formula	space group	case	observed	functional	remark	cell volume per atom [Å³ per atom]
C7H5Br2NO2	P-1, No. 2	+2% uniaxial deformation along [010]	unstrained C7H5Br2NO2 (P-1): volume = 12.35 Å³/atom (293 K, diffraction)	rVV10	-	12.1
C3H6N8	P-1	-	volume = 8.57 Å³/atom (150 K, diffraction)	PET-OMat-S+D3(BJ) (machine-learned potential)	-	8.7
BiI6InNa2	R3, No. 146	(0001) plane strained biaxially by +0.5%	-	HSE06 hybrid DFT	-	42.9
Mg3Ga2O6	R3m	-	-	DFT (PBEsol)	-	11.1
IrPSb	P2_1/c, No. 14	(001) plane strained biaxially by -0.8%	-	DFT (PBEsol)	-	18.2
Pt2Si3	P6_3/mmc, No. 194	-	-	PET-OMat-S (machine-learned potential)	-	16.3
As2Cu2Pb	I-42d, No. 122	-	-	DFT-LDA	-	20.8
AlB2-type CrB2	P6/mmm	+1% uniaxial strain along [0001]	unstrained CrB2 (P6/mmm): volume = 7.82 Å³/atom (diffraction)	rVV10	-	7.8
LiYTi2O6	R3	+1% uniaxial strain along [11-20]	-	PET-MAD-S 1.6 (machine-learned potential)	-	10.9
CaHfNa2Te4	P2/m, No. 10	(010) plane strained biaxially by +2%	-	PET-MAD-S 1.6+D3(BJ) (machine-learned potential)	-	30.3
PdAu6Sn	I4/mmm	-	-	r2SCAN+D3(BJ)-ATM	-	17.5
FeSi-type AlPt	-	-	-	EAM (force field)	-	15.3
In2Sn7	P-31m	-0.5% biaxial strain in the (0001) plane	-	r2SCAN meta-GGA	-	27.1
IrSi	P21/c	-	IrSi (Pnma): volume = 13.99 Å³/atom (diffraction)	r2SCAN meta-GGA	-	13.8
AlNb6Ti	Amm2, No. 38	-	-	r2SCAN meta-GGA	-	17.6
AuCuIn2	P-6m2, No. 187	-	-	DFT (PBEsol)	-	18.9
In4O3	I4/mmm, No. 139	-	-	r2SCAN meta-GGA	-	16.4
Ba2Au2HfS5	C2/m	-	-	r2SCAN meta-GGA	-	24.3
Cd2HgZnS4	Cm	-	-	HSE06 hybrid DFT	-	24.2
BaO6Pb2Ti	P4mm, No. 99	-	-	r2SCAN meta-GGA	-	14.7
Ba2Mo2NO5	P4/mmm, No. 123	-	-	HSE06 hybrid DFT	-	12.9
Br5ScSn	Immm, No. 71	-	-	DFT (PBEsol)	-	34.9
YAuOS	Cmme	-	-	r2SCAN meta-GGA	-	17.6
Ag6CdMg5	Immm, No. 71	-	-	PET-MAD-S 1.6 (machine-learned potential)	-	18.1
NbAs2	C2/m	-1.2% biaxial strain in the (001) plane	unstrained NbAs2 (C2/m): volume = 18.01 Å³/atom (295 K, diffraction)	r2SCAN meta-GGA	-	17.9
BaCaHN	P6_3mc, No. 186	-	-	PBEsol+D3	-	18.6
H2O5V2	C2/m, No. 12	-	-	DFT (PBEsol)	-	9.1
As2Mn3O8	P-1, No. 2	-	As2Mn3O8 (P21/c): volume = 13.09 Å³/atom (296 K, diffraction)	MACE-MPA-0 (machine-learned potential)	not the ground state	13.9
AgF6Fr2	Fm-3m, No. 225	-	-	PET-MAD-S 1.6 (machine-learned potential)	-	20.7
Ge2V	Fddd, No. 70	-	-	PET-OMAD-S (machine-learned potential)	-	14.2
BaIn	Pm-3m, No. 221	-	-	HSE06 hybrid DFT	-	39.0
HfZr3Pb2As2	P-6m2	-	-	DFT (PBEsol)	-	22.1